Task: estimate the rev-vdW-DF2 result for CdS4Zn3 (P-43m).
Answer: calculated direct gap Eg,dir 1.546 eV
In the lab, Cd0.25Zn0.75S (alloy, P63mc) shows a band gap of 3.2 eV (film, optical absorption).

Task: estimate the revPBE result for cubic perovskite CsCdF3 (Pm-3m) (-1% biaxial strain in the (001) plane).
Answer: calculated direct gap Eg,dir 4.752 eV

Task: estimate the PBE result for HfSi3C4 (P3m1) (at 15 GPa).
Answer: calculated direct gap Eg,dir 1.234 eV

Q: What does HSE06@PBE give for 19H-CSi (uniaxial [0001] strain of +4.5%, laterally clamped)?
A: The calculated direct gap Eg,dir is 4.084 eV.
Experimentally, unstrained CSi (cubic, F-43m) has a smallest direct gap of 6.0 eV (300 K).

Task: estimate the HSE06 result for Al2InN6Sc3 (Amm2) (lattice fixed to that of Sc3GaAl2N6).
Answer: calculated direct gap Eg,dir 2.721 eV

Q: What does HSE06@PBE give for low cristobalite (O2Si) (-0.5% strain applied along the [001] axis)?
A: The calculated direct gap Eg,dir is 7.327 eV.
As measured, unstrained O2Si (P42/mnm) has an optical gap of 8.75 eV (single crystal, 290 K, optical absorption threshold).

Task: estimate the PBE+D3(BJ) result for GaK3S3 (P2_1/c).
Answer: calculated direct gap Eg,dir 2.778 eV

Q: What does r2SCAN+rVV10 give for CdI2-type Se2Sn?
A: The calculated direct gap Eg,dir is 1.169 eV.
In the lab, it shows a smallest direct gap of 1.62 eV (CdI2 type (C6), direct transition, optical absorption).

Task: estimate the PBEsol result for C4Ge2PbSi5 (R3) (remark: doubtful: the gap is so narrow that the bands may be crossed or inverted).
Answer: calculated direct gap Eg,dir 0.225 eV

Task: estimate the HSE06@PBE result for HfS8Zr3 (P1).
Answer: calculated direct gap Eg,dir 2.082 eV

Task: estimate the LDA result for N2SiZn (R3m) (lattice fixed to that of ZnGeN2).
Answer: calculated direct gap Eg,dir 0.235 eV

Task: estimate the PBEsol result for layered α-AlLiO2 (+1% strain applied along the [0001] axis).
Answer: calculated direct gap Eg,dir 6.412 eV

Q: What does HSE06 give for GeN2Zn (R3m)?
A: The calculated direct gap Eg,dir is 0.329 eV.
Measurements on GeN2Zn (orthorhombic, Pna21) find a band gap of 3.3 eV (direct).

Task: estimate the PBEsol result for a sheet of SiP.
Answer: calculated direct gap Eg,dir 1.790 eV

Task: estimate the GLLB-SC result for a 2D slab of Bi2Sb4Se6Te3 (+2.4% equibiaxial in-plane strain).
Answer: calculated direct gap Eg,dir 1.546 eV

Q: What does HSE06@PBE give for theta-Al2O3 ((001) biaxial strain, ε = -1%)?
A: The calculated direct gap Eg,dir is 6.737 eV.
Experimentally, unstrained Al2O3 (hR10, R-3c) has a band gap of 8.7 eV (ceramic, >99% purity).